First-principles data

We ran PET-OMAD-S (machine-learned potential) on B4NP2As (Pm) and found that its volume is 10.5 Å³/atom.

We ran rev-vdW-DF2 on monoclinic ordered Zr0.5Ti0.5S2 (#10) (ε_biax = +1.5% in the (100) plane) and found that its energy relative to the unstrained cell is 4.608 meV/atom and its mean in-plane stress, positive in tension is 2.337 GPa.

We ran HSE06+D3 on triclinic C6H4F8N2O6 (#2) (at p = 1 GPa) and found that its longest distance from H to its first shell of neighbours is 1.091 Å and its change in volume is -6.794 %.

When tetragonal ZrV2N (#129) is calculated with PBEsol, the bulk modulus is 220 GPa.

When TlScF6 (R-3) is calculated with HISS, the calculated smallest direct gap is 7.845 eV.

When CoPdSi2 (P4mm) is calculated with MACE-MPA-0 (machine-learned potential) (remark: without LO-TO splitting), the top optical phonon is 330 cm-1.

When NiPd2Fe (P4/mmm) is calculated with HSE06 (remark: doubtful: it includes the strain energy of another functional's geometry), the energy of formation is -0.30 eV/atom.

When SrTaBiO6 (P312) is calculated with LMBJ, the mean electron mass is 0.81 m_e.

When orthorhombic Ga2CrTeO8 (#65) (ε_biax = +2.4% in the (001) plane) is calculated with PBEsol+DMFT, the largest lasting moment of a d shell in the paramagnet is 2.041 μB and the largest instantaneous moment of a d shell is 2.373 μB.

We ran LDA on Fe4PdPtB4 (P4/m) (spins alternating (001) planes) and found that its net moment is 0.00 μB/atom.

Measurements on U3O8 (C222) find a volume of 15.08 Å³/atom (diffraction). When hexagonal U3O8 is calculated with MACE-MPA-0 (machine-learned potential), the volume is 15.4 Å³/atom.

We ran PET-OMat-S (machine-learned potential) on monoclinic Rb2KNaCu2P2 (#6) and found that its shear modulus (Hill average) is 6.31 GPa, its Young's modulus (Hill average) is 17.26 GPa, its Poisson's ratio (Hill average) is 0.367, its longitudinal speed of sound in a polycrystal is 3.056 km/s, its transverse speed of sound in a polycrystal is 1.401 km/s and its elastic Debye temperature is 156.2 K.